Computed values

r2SCAN meta-GGA run on LiCaGe (space group Pnma, No. 62) finished: formation energy = -0.53 eV/atom
r2SCAN meta-GGA run on Ca2C (space group Pnma) finished: formation energy = 0.27 eV/atom
r2SCAN meta-GGA run on AcOF (actinium oxyfluoride) (space group R-3m, No. 166) finished: formation energy = -4.13 eV/atom
r2SCAN meta-GGA run on KSrIrH6 (space group F-43m) finished: formation energy = -0.64 eV/atom
r2SCAN meta-GGA run on LaBiI2F (space group P-3m1, No. 164) finished: formation energy = -2.17 eV/atom
r2SCAN meta-GGA run on AgTeS (space group P213, No. 198) finished: formation energy = -0.03 eV/atom
r2SCAN meta-GGA run on TaW3N (space group P4/nmm, No. 129) finished: formation energy = -0.49 eV/atom
r2SCAN meta-GGA run on NaCa2Cu3Sb3 (space group P-6m2) finished: formation energy = -0.60 eV/atom
r2SCAN+rVV10 run on GaCr3O4(OH)4 (space group R3m, No. 160) finished: formation energy = -1.91 eV/atom
r2SCAN meta-GGA run on Ti3ZnB4 (space group P-6m2) finished: formation energy = -0.84 eV/atom
r2SCAN meta-GGA run on Zr5Sn3S (space group P63/mcm, No. 193) finished: formation energy = -0.98 eV/atom
r2SCAN meta-GGA run on Y2CuAg2 (space group I4/mmm, No. 139) finished: formation energy = -0.25 eV/atom
r2SCAN+rVV10 run on TlPb3S3F (space group R3m) finished: formation energy = -0.96 eV/atom
r2SCAN+rVV10 run on LaTiN2 (space group R-3m, No. 166) finished: formation energy = -1.63 eV/atom
HSE06+D3 run on wurtzite indium monoantimonide (space group P63mc, No. 186) finished: formation energy = -0.11 eV/atom [expt.: InSb (F-43m): formation enthalpy -30.5 kJ/mol]
r2SCAN meta-GGA run on trirutile magnesium ditantalate finished: formation energy = -3.13 eV/atom